Calculated properties

Sr2Co2O5 (Ima2) / BEEF-vdW / atomic volume: 13.6 Å³ per atom; vs observed: volume 13.36 Å³/atom (diffraction)